Simulation summary

revPBE+D3 predicts that ottemannite tin sesquisulfide (space group Pnma, no. 62) has a volume of 22 Å³ per atom. When Sn2S3 (Pnma) is measured, the volume is 23.34 Å³/atom (diffraction).